Calculated properties

Within GGA-PBEsol, half-Heusler YNiBi in F-43m, No. 216 is found to have a mean atomic volume of 21.8 Å^3/atom.

Within GGA-PBEsol, Ta4WC5 in Immm, No. 71 is found to have a mean atomic volume of 10.8 Å^3/atom.

NiAs-type SnCu in P63/mmc was studied in PET-OMat-S (machine-learned potential), where its mean atomic volume equals 19.4 Å^3/atom. As measured, it has a volume of 19.33 Å³/atom (diffraction).

GaAl2InO6 in Pm, No. 6 was studied in GGA-PBE (remark: doubtful: it includes the strain energy of another functional's geometry), where its ΔH_f equals -2.25 eV per atom.

A (11-20)-oriented surface of barium sulphide (BaS) in P63/mmc, No. 194 (film thickness 10.9 Å) was studied in GGA-PBEsol, where its valence band maximum below the vacuum level equals 3.98 eV. Measurements on BaS (cubic, Fm-3m) find an ionisation energy of 4.9 eV (298 K, photoelectric threshold).

Within GGA-PBE, BaSr3S4 in Pm-3m is found to have a density of 3.732 g cm⁻³, an average nearest-neighbor distance of 3.086 angstrom, an a of 6.172 angstrom, a mean Sr–neighbor distance (6 nearest neighbors) of 3.086 angstrom and a mean Ba–neighbor distance (6 nearest neighbors) of 3.086 angstrom.

Within GGA-PBE, phosphorus incorporated on the sulfur sublattice (PS) in ordered CdSe0.75S0.25 in P-43m, No. 215 (sublattice concentration 1/4) is found to have an a of 6.132 angstrom, a ⟨d_NN⟩ (dopant site, 4-fold coordination) of 2.526 angstrom and a relative change in mean atomic volume of -0.060 %.

Within PBE+U, a (101)-oriented surface of copper(II) oxide (CuO) in P42/mmc, No. 131 (film thickness 10.3 Å) is found to have a DOS within ~0.2 eV of E_F of 0.508 states/eV per atom.

A sheet of BiOBr was studied in GGA-PBEsol, where its EA equals 4.80 eV.

The (001) surface of MnP-type PdGe in Pnma (12.4 Å film) was studied in GGA-PBEsol, where its average nearest-neighbor distance equals 2.488 angstrom, its z_max − z_min of the slab's atomic positions equals 11.41 angstrom and its minimum atomic pair distance r_min equals 2.468 angstrom.

A (010)-oriented surface of MgCd2ZnS4 in Cm, No. 8 (film thickness 10.0 Å) was studied in PBEsol+D3 (remark: doubtful: it includes the strain energy of another functional's geometry), where its surface formation energy equals 0.66 J m⁻².

Titanium incorporated on the niobium sublattice (TiNb) (site 4 of 6) in Nb6AsP5 in Cm, No. 8 (sublattice concentration 1/18) was studied in GGA-PBE, where its substitution energy equals -0.18 eV.

A (010)-oriented surface of TaW in Cmmm, No. 65 (film thickness 9.2 Å) was studied in GGA-PBE, where its E_vac − E_F equals 4.76 eV.

Within PET-OMAD-S (machine-learned potential), Hf3ZrN4 in Pm-3m is found to have a bulk modulus B of 263 GPa.

A (100)-oriented surface of MnP-type zirconium monotelluride (film thickness 7.4 Å) was studied in GGA-PBE, where its E_vac − E_F equals 4.46 eV.

Within GGA-PBE, a (010)-oriented surface of TiIrSi2 in P21/m, No. 11 (film thickness 4.0 Å) is found to have a surface formation energy of 1.54 J m⁻².

The (010) surface of HfTaNbC3 in Imm2 (6.7 Å film) was studied in GGA-PBE, where its E_vac − E_F equals 3.50 eV.

Within RPBE, nickel incorporated on the copper sublattice (NiCu) in SrCuP in P63/mmc, No. 194 (x_Ni = 25%) is found to have a DOS within ~0.4 eV of E_F of 0.256 states/eV per atom.

Within GGA-PBE, the (11-20) surface of NiFe in P-6m2 (7.5 Å film) is found to have a surface formation energy of 2.18 J m⁻².

Within optB86b-vdW, the (110) surface of Ti2TaAl3 in Pmmm (4.6 Å film) is found to have a DOS within ~0.2 eV of E_F of 1.404 states/eV per atom.

Lu4ScGaAl2O12 in R3, No. 146 was studied in GGA-PBEsol, where its bulk modulus B equals 183 GPa.

An atomically thin sheet of MoSeTe in R3m, No. 160 (layer count 2) was studied in LDA (remark: doubtful), where its EA equals 4.73 eV.

Within MACE-MPA-0 (machine-learned potential), tin incorporated on the vanadium sublattice (Sn_V) in sulvanite Cu3VS4 in P-43m, No. 215 (sublattice concentration 1/4) is found to have a substitution energy of 3.78 eV.

A (11-20)-oriented surface of GeSiCSn in R3m, No. 160 (film thickness 7.5 Å) was studied in BLYP, where its EA equals 4.05 eV.